Computed values

[PBE] InGaP2 (space group P3m1, #156), cadmium on the gallium site (Cd_Ga), 1 in 9: computed largest gap near E_F = 0.587 eV, computed gap between the highest occupied and lowest unoccupied levels = 0.000 eV; vs measured: undoped Ga0.5In0.5P (alloy, F-43m): band gap = 1.98 eV
[PBE] Na2CuInP2 (space group P-4m2, #115), (001) surface, 21.3 Å film: IP = 2.22 eV
[r²SCAN] gallium nitride, tungsten on the gallium site (W_Ga), under +0.75% of biaxial strain in the (0001) plane, 1 in 18 (remark: doubtful: the moment doesn't fit the electron count, so bands are partly filled on this k-mesh): computed largest gap near E_F = 1.997 eV, computed gap between the highest occupied and lowest unoccupied levels = 0.000 eV; vs measured: undoped GaN (P63mc): band gap = 3.44 eV (direct)
[r2SCAN+rVV10+SOC] BaSrIn2O5 (space group Cc), Y substituting for Ba, 1 in 4 (remark: doubtful: it includes the strain energy of another functional's geometry): substitution energy = -0.55 eV
[r²SCAN] K2PdC2 (space group P-3m1, #164), neutral carbon self-interstitial (C_i), 30-atom cell, from the pure elements (remark: doubtful): formation energy = 3.21 eV
[SevenNet-l3i5 (machine-learned potential)] Mg2Cd3SeTe4 (space group Cm, #8): volume = 34.1 A^3/atom
[LDA] KFe2S3 (space group Cmcm, #63) (remark: doubtful): density of states N(E) averaged over approximately E_F ± 0.4 eV = 0.609 states/eV per atom
[r²SCAN] SnGeSSe (space group R3m, #160), (11-20) surface, 8.0 Å film: computed energy band gap = 1.08 eV
[PBE] cesium triiodide (space group Pnma, #62), (001) surface, 5.2 Å film: computed direct band gap = 2.098 eV; vs measured: bulk CsI3 (Pnma): band gap = 1.79 eV (single crystal)
[PBE] strontium hydride chloride (space group P4/nmm, #129) (remark: doubtful): hole effective mass (harmonic mean over directions) = 7.136 mₑ
[PBE0@PBE] CdZnTe2 (space group R3m, #160), (11-20) surface, 4.4 Å film: E_vac − E_CBM = 2.62 eV
[PBEsol] Si4Ge3C (space group P-43m, #215), aluminum on the silicon site (Al_Si), 6.25% Al: lattice parameter a = 5.241 Å, average distance from the dopant site to its nearest neighbor = 2.061 Å, ΔV_atom/V_atom = 0.490 %
[rev-vdW-DF2] GeSb2Se4 (space group R3m, #160), neutral selenium-on-germanium antisite defect (Se_Ge), 28-atom cell: computed gap between the highest occupied and lowest unoccupied levels = 0.094 eV
[GW (G0W0 from PBE)] Sc2GeSiO7 (space group Cm, #8): computed energy band gap = 7.07 eV
[HSE06@PBE] Si4Ge3Sn (space group R3m, #160), neutral silicon-on-germanium antisite defect (Si_Ge) (site 2 of 3), 32-atom cell: computed largest gap near E_F = 0.695 eV, computed gap between the highest occupied and lowest unoccupied levels = 0.695 eV
[PET-OMAD-S (machine-learned potential)] In3P2As (space group Imm2, #44): G_Hill = 29.39 GPa, polycrystalline Young's modulus (Hill) = 75.97 GPa, polycrystalline Poisson's ratio ν (Hill average) = 0.292, empirically estimated Vickers hardness = 4.437 GPa, longitudinal wave speed c_L in a polycrystal = 4.448 km/s, shear sound speed (polycrystalline) = 2.409 km/s
[PBE] low cristobalite (silica), neutral silicon vacancy (V_Si), 24-atom cell: computed largest gap near E_F = 3.969 eV, computed gap between the highest occupied and lowest unoccupied levels = 0.720 eV; vs measured: undoped SiO2 (hexagonal, P3121): band gap = 8.9 eV (direct)
[PBEsol] Ta3CN2 (space group Pmm2, #25), neutral tantalum vacancy (V_Ta) (site 1 of 4), 24-atom cell, from the pure elements: formation energy = 5.67 eV
[PBE] EuSrO2 (space group P4/mmm), (110) surface, 5.1 Å film: mean nearest-neighbour distance = 2.389 Å, height difference between the highest and lowest nuclei in the film = 2.642 Å, minimum atomic pair distance r_min = 2.307 Å
[r²SCAN] K2PtC2 (space group P-3m1, #164): E_form = -0.23 eV/atom
[r²SCAN] Fe3Pt3SbAs2 (space group P-62m, #189): density of states N(E) averaged over approximately E_F ± 0.4 eV = 0.672 states/eV per atom, spin polarisation in the vicinity of the Fermi level = -44.69 %, largest atomic spin magnetic moment = 3.010 μB
[PBE] Zn2GaAl3O8 (space group R-3m, #166): lattice parameter a = 5.810 Å, lattice parameter c = 14.40 Å
[PBEsol] CuAuSn (space group I4/mmm, #139): volume = 17.9 A^3/atom
[RPBE] CuZnSe2 (space group R3m, #160): density of states N(E) averaged over approximately E_F ± 0.4 eV = 0.526 states/eV per atom